Within PBE, high quartz (silicon dioxide) is found to have a mean atomic volume of 14.0 Å³/atom. Measurements on it find a volume of 13.23 Å³/atom (diffraction).

ordered Ge₀.₇₅Si₀.₂₅ [P3m1] was studied in GFN1-xTB (tight binding), where its mean atomic volume equals 23.6 Å³/atom.

ZrO₂ (zirconium dioxide) [P4₂/nmc] was studied in PBE (remark: doubtful), where its mean atomic volume equals 11.4 Å³/atom. When it is measured, the volume is 11.13 Å³/atom (diffraction).

Within PET-OMat-S (machine-learned potential), VRu₂IrO₈ [Cmm2] is found to have a mean atomic volume of 10.7 Å³/atom.

ordered In₀.₅Al₀.₅As₀.₅Sb₀.₂₅P₀.₂₅ [Pm] was studied in PET-OMAD-S+D3(BJ) (machine-learned potential), where its mean atomic volume equals 25.4 Å³/atom.

Sc₂Co₂Ni [Cmce] was studied in PBE, where its mean atomic volume equals 15.1 Å³/atom.

rock-salt SiC [Fm-3m] (+1% biaxial strain in the (001) plane) was studied in PBE, where its mean atomic volume equals 8.4 Å³/atom. As measured, unstrained SiC (R3m) has a volume of 10.33 Å³/atom (diffraction).

Within LDA, WSnSe4 [P-6m2] (-1.2% biaxial strain in the (0001) plane) is found to have a mean atomic volume of 21.5 Å³/atom.

HfNb2N3 [P2/m] was studied in WC, where its mean atomic volume equals 10.9 Å³/atom.

Within RPBE, ZrTaSi2 [Pmmm] is found to have a mean atomic volume of 17.2 Å³/atom.

LaAu [Cmcm] (+1% biaxial strain in the (001) plane) was studied in r2SCAN, where its mean atomic volume equals 27.9 Å³/atom.

Within revPBE, TiW₂ [Cmmm] (-0.75% biaxial strain in the (001) plane) is found to have a mean atomic volume of 16.2 Å³/atom.

Within SevenNet-0 (machine-learned potential), ordered Ta₃Ge₀.₅Si₀.₅ [Pm3̄] (+1% biaxial strain in the (110) plane) is found to have a mean atomic volume of 17.2 Å³/atom.

Within PBE, NbOS [Cmmm] is found to have a mean atomic volume of 15.6 Å³/atom.

Within PBEsol, ordered Ca₀.₅Sr₀.₅TiO₃ [Amm2] is found to have a mean atomic volume of 11.7 Å³/atom.

TiB (titanium monoboride) [Pnma] was studied in LDA, where its mean atomic volume equals 10.2 Å³/atom. In the lab, it shows a volume of 10.67 Å³/atom (diffraction).

CoAlCu₂ [P4mm] was studied in PBEsol, where its mean atomic volume equals 11.5 Å³/atom.

Within EAM (force field), ordered W₀.₄Mo₀.₆ [C2/m] (+0.75% uniaxial strain along [100]) is found to have a mean atomic volume of 15.9 Å³/atom.

Mn2FeO3 [P2/m] (-2.25% biaxial strain in the (001) plane) was studied in MACE-MPA-0 (machine-learned potential), where its mean atomic volume equals 11.2 Å³/atom.

Within PBEsol, ordered Cd₀.₅Zn₀.₅Se [R3m] is found to have a mean atomic volume of 25.2 Å³/atom.

ordered Sn₀.₅Si₀.₅O₂ [P2] was studied in rigid-ion Morse (force field), where its mean atomic volume equals 14.8 Å³/atom.

Ge (germanium) [I4/mmm] was studied in PBEsol, where its mean atomic volume equals 18.5 Å³/atom. When Ge (Fd-3m) is measured, the volume is 22.63 Å³/atom (298 K, diffraction).

Within SevenNet-0 (machine-learned potential), NiP₂O₆ (nickel metaphosphate) [P3̄1m] (remark: not the ground state) is found to have a mean atomic volume of 8.9 Å³/atom.

Within MACE-MPA-0+D3(BJ) (machine-learned potential), ZnGeN₂ (zinc germanium nitride) [R3m] is found to have a mean atomic volume of 11.8 Å³/atom. As measured, ZnGeN2 (Pna21) has a volume of 11.40 Å³/atom (diffraction).

Within PBE, Ta₅NbC₆ [Pmmm] is found to have a mean atomic volume of 11.2 Å³/atom.

Ba₂SnTiO₆ [Fm3̄m] (-1% uniaxial strain along [110]) was studied in rigid-ion Morse (force field), where its mean atomic volume equals 13.3 Å³/atom.

Sn₃Ge₄Si₅ [P3m1] was studied in PBEsol, where its mean atomic volume equals 24.3 Å³/atom.

ordered Hg₀.₅Zn₀.₅Se [P3m1] (-0.8% biaxial strain in the (0001) plane) was studied in r2SCAN, where its mean atomic volume equals 25.8 Å³/atom.

Within PET-OMAD-S (machine-learned potential), ordered Hg₀.₅Mg₀.₅Se₀.₂₅S₀.₂₅Te₀.₅ [Pmm2] is found to have a mean atomic volume of 29.5 Å³/atom.

Within MACE-MPA-0 (machine-learned potential), Pb₃HfTi₂O₉ [P4/mmm] is found to have a mean atomic volume of 13.2 Å³/atom.

α-lithium aluminum oxide [R3̄m] (+2.4% uniaxial strain along [1-100]) was studied in PBE, where its mean atomic volume equals 8.4 Å³/atom. In the lab, unstrained LiAlO2 (P41212) shows a volume of 10.52 Å³/atom (diffraction).

Within PBE, YInSc5N7 [Cm] (-2% biaxial strain in the (001) plane) is found to have a mean atomic volume of 11.9 Å³/atom.